compound	symmetry	system	expt.	method	remark	result
α-quartz germanium dioxide	-	-	formation enthalpy -132.2 kcal/mol (hexagonal, 298 K)	WC	-	formation enthalpy -1.5 eV atom⁻¹
VS2 (vanadium disulfide)	Pbcn, orthorhombic	-	-	MACE-MPA-0 (machine-learned potential)	-	ΔE relative to P42/mnm -5.57 meV atom⁻¹
GeMoSi7W3	Pm, monoclinic	-2% equibiaxial strain in (010)	-	PBEsol	-	density of states within about 0.4 eV of the Fermi energy 0.125 states/eV per atom; strain energy Es 20.80 meV atom⁻¹; average in-plane stress (tensile positive) -12.86 GPa
SnSi7C8	Pm	+6.75% shear strain between [010] and [001]	-	HSE06@PBE	-	theoretical min. direct gap 2.458 eV
AuNa2P	Cmcm, orthorhombic	-	-	PBE	-	a 8.750 Å; lattice parameter b 6.786 Å; unit-cell edge length c 5.965 Å; mass per unit volume 5.137 g/cm^3; mean nearest-neighbour distance 2.672 Å; shortest P nearest-neighbour distance 2.408 Å
Al2La3O9Ti	P4/mmm, tetragonal	-	-	r2SCAN	-	net spin moment 0.1 μB per atom
PdNi	P-6m2	-	-	PBEsol	-	a 2.657 Å; unit-cell edge length c 4.173 Å; mass per unit volume 10.75 g/cm^3; mean nearest-neighbour distance 2.590 Å
CsF6KMo	F-43m, cubic	-	-	PBE	doubtful: it includes the strain energy of another functional's geometry	formation enthalpy -2.6 eV atom⁻¹
HfO6Zr2	I4/mmm, tetragonal	under an applied pressure of 3 GPa	-	r2SCAN	-	change in cell volume -1.100 %
Cd4SeTe5Zn2	Pmm2, orthorhombic	+2.4% equibiaxial strain in (010)	-	PBEsol	-	cell volume per atom 32 Å³ per atom
SbI3 (antimony triiodide)	P-31m, trigonal	-	SbI3 (R-3): formation enthalpy -100.4 kJ/mol (298 K)	r2SCAN	doubtful: it includes the strain energy of another functional's geometry	formation enthalpy -0.6 eV atom⁻¹
CdFeLi2O3	P42/mnm, tetragonal	-	-	PBE+U	-	a 9.602 Å; unit-cell edge length c 3.797 Å
C4NbTa4W3	Pm, monoclinic	-	-	MACE-MPA-0 (machine-learned potential)	-	formation enthalpy -0.4 eV atom⁻¹
O6Sr2TiZr	Fm-3m, cubic	-	-	PET-OMat-S+D3(BJ) (machine-learned potential)	-	cell volume per atom 13 Å³ per atom
AgF6K2Ni	Fm-3m, cubic	-	-	RPBE	-	net spin moment 0.1 μB per atom
Al6N5P	P31m, trigonal	-	-	PET-OMAD-S (machine-learned potential)	-	bulk modulus B 167 GPa
Cu2GaO4Sc	P-3m1, trigonal	-	-	MACE-MPA-0 (machine-learned potential)	-	cell volume per atom 12 Å³ per atom
HfSe8TiV2	Cmm2, orthorhombic	-	-	AM05	-	density of states within about 0.4 eV of the Fermi energy 0.556 states/eV per atom; spin polarisation near the Fermi level 48.99 %; largest on-site spin moment 1.170 Bohr magnetons
C2MoNb	P4/mmm, tetragonal	-	-	PET-MAD-S 1.6 (machine-learned potential)	-	elastic modulus C44 84.05 GPa; Poisson's ratio (Hill) 0.301; isotropic aggregate VP 7.221 km/s; transverse wave speed cT in a polycrystalline solid 3.855 km/s; ΘD (elastic) 579.0 K
hexagonal diamond silicon	P63/mmc, hexagonal	+1% strain applied along the [1-100] axis	unstrained Si (Fd-3m): volume 20.02 Å³/atom (298 K, diffraction)	LDA	-	cell volume per atom 20 Å³ per atom
bcc Sn	Im-3m	-	Sn (I41/amd): volume 27.06 Å³/atom (298 K, diffraction)	optB88-vdW	-	cell volume per atom 30 Å³ per atom
AsBiRb6	P4/mmm, tetragonal	under an applied pressure of 3 GPa	-	PBE	-	cell volume per atom 36 Å³ per atom
anatase titanium dioxide	-	-	smallest direct gap 3.5 eV (anatase)	PBEsol0	-	theoretical min. direct gap 4.690 eV
GeSi	P63/mmc, hexagonal	-	-	PBEsol	-	formation enthalpy 0.3 eV atom⁻¹